{"formula": "A15 Mo3Ge", "sg": "Pm-3n, No. 223", "case": "Nb-for-Ge substitution (NbGe), 25% Nb substitution", "xc": "DFT (r2SCAN)", "lattice constant a [angstrom]": 4.977, "⟨dNN⟩ (dopant site, 12-fold coordination) [angstrom]": 2.828, "atomic volume change ΔΩ/Ω0 [%]": 2.603}
{"formula": "CaRhNiSi2", "sg": "I-4m2, No. 119", "xc": "DFT (PBEsol)", "mean density of states in a window of roughly ±0.4 eV centred on EF [states/eV per atom]": 0.532}
{"formula": "ordered Si0.5Ge0.25Sn0.25", "sg": "I2_12_12_1, No. 24", "case": "neutral Ge-on-Si antisite (GeSi) (next to 2 Ge and 2 Si), 32-atom supercell, referenced to the pure elements", "xc": "DFT (r2SCAN)", "E_form [eV]": -0.04}
{"formula": "CaScPt2Al", "sg": "I-4m2, No. 119", "xc": "HSE03", "mean density of states in a window of roughly ±0.4 eV centred on EF [states/eV per atom]": 0.455}
{"formula": "La6InSn2", "sg": "P-62m, No. 189", "xc": "DFT (PBEsol)", "formation energy from the elements [eV/atom]": -0.54}
{"formula": "Mg3Pt4Zn", "sg": "C2/m", "case": "Pb substituting for Mg (next to 8 Pt and 4 Zn), 1 in 12", "xc": "DFT (PBEsol)", "substitution energy [eV]": 2.11}
{"formula": "L12 TiPd3", "case": "Cd-for-Ti substitution (CdTi), 1 of 8 replaced", "xc": "DFT (PBEsol)", "substitution energy [eV]": 0.93}
{"formula": "ordered Hf0.25Ti0.75Se2", "sg": "P-3m1, No. 164", "xc": "LAK", "mean density of states in a window of roughly ±0.4 eV centred on EF [states/eV per atom]": 0.205}
{"formula": "Co2AgAl", "sg": "P-6m2, No. 187", "case": "Mg-for-Ag substitution (MgAg), 1 of 9 replaced", "xc": "PBEsol+DMFT", "maximum dynamically screened moment of a d shell in the paramagnetic state [μ_B]": 0.473, "instantaneous d-shell moment (maximum over sites) [μ_B]": 1.490}
{"formula": "ZnTa2N4", "sg": "Fd-3m, No. 227", "case": "C-for-N substitution (CN), 1 of 32 replaced", "xc": "hybrid DFT (HSE06)", "computed widest DOS gap near the Fermi level EF [eV]": 1.415, "computed E_gap (HOMO-LUMO) [eV]": 0.000}
{"formula": "TiNbMo2N4", "sg": "P-6m2", "case": "(11-20) surface, 5.7 Å film", "xc": "BEEF-vdW", "mean density of states in a window of roughly ±0.2 eV centred on EF [states/eV per atom]": 0.654}
{"formula": "Zr2Co2Sn", "sg": "Cmmm", "case": "(110) surface, 14.9 Å film", "xc": "v2-sregTM", "mean density of states in a window of roughly ±0.2 eV centred on EF [states/eV per atom]": 0.906}
{"formula": "Hf4NbC2N3", "sg": "Cm", "case": "neutral Hf vacancy (site 2 of 4), 30-atom cell", "xc": "r2SCAN+SOC", "mean density of states in a window of roughly ±0.4 eV centred on EF [states/eV per atom]": 0.225}
{"formula": "ScSbO4", "sg": "P2_1/c, No. 14", "xc": "DFT (r2SCAN)", "volume per atom [A^3/atom]": 11.8}
{"formula": "Ca3Ga4Si2", "sg": "C2/m, No. 12", "xc": "DFT (PBEsol)", "θD from elastic constants [K]": 396.1}
{"formula": "Ti3SnC", "sg": "Cmcm, No. 63", "xc": "OFR2", "mean density of states in a window of roughly ±0.4 eV centred on EF [states/eV per atom]": 0.676}
{"formula": "cobalt(II) oxide (CoO)", "sg": "P6_3mc, No. 186", "case": "(10-10) surface plane, 14.9 Å thick film", "xc": "BEEF-vdW", "remark": "not the ground state; doubtful", "E_vac − EF [eV]": 5.92, "experiment": "CoO (Fm-3m): work function 4.6 eV (photoemission spectroscopy)"}
{"formula": "Cr2AgSe4", "sg": "I4_1/amd, No. 141", "case": "Cd-for-Ag substitution (CdAg), 1 of 4 replaced", "xc": "DFT (r2SCAN)", "mean density of states in a window of roughly ±0.4 eV centred on EF [states/eV per atom]": 0.323, "spin polarisation near the Fermi level [%]": 43.91, "total magnetic moment per cell [μ_B]": 21.96, "largest on-site spin moment [μ_B]": 3.142}
{"formula": "Pd2AsTe", "sg": "P2_1/c, No. 14", "xc": "DFT (r2SCAN)", "formation energy from the elements [eV/atom]": -0.34}
{"formula": "Zr3W3N4", "sg": "C2", "case": "(100) surface, 15.7 Å film", "xc": "DFT (PBEsol)", "surface energy γ [J/m^2]": 2.21}
{"formula": "nickel dicyanamide (NiC4N6)", "sg": "P4_2/mnm, No. 136", "xc": "AM05+U", "largest on-site spin moment [μ_B]": 1.744, "experiment": "NiC4N6 (Pnnm): ordered moment 2.21 μB (for Ni, neutron powder diffraction)"}
{"formula": "Ba4Sr4Ge4AsSe15", "sg": "Cm, No. 8", "xc": "DFT-LDA", "remark": "doubtful: the moment doesn't fit the electron count, so bands are partly filled on this k-mesh", "largest on-site spin moment [μ_B]": 0.203}
{"formula": "Ti5RuFe4", "sg": "P4/mmm", "xc": "MACE-MPA-0 (machine-learned potential)", "G_VRH [GPa]": 102.7, "VRH-averaged elastic modulus E [GPa]": 259.8, "elastic stiffness constant C11 [GPa]": 359.1, "elastic stiffness constant C12 [GPa]": 86.35, "elastic stiffness constant C13 [GPa]": 100.6, "elastic stiffness constant C33 [GPa]": 366.3}
{"formula": "VRh2Ga", "sg": "P4/mmm, No. 123", "case": "Cu-for-Rh substitution (Cu(Rh)), 1 of 16 replaced", "xc": "hybrid DFT (HSE06)", "remark": "doubtful: the cells may differ in a second way, such as a distortion that only some of them made, so their differences needn't come from the stated change", "substitution energy [eV]": 1.21}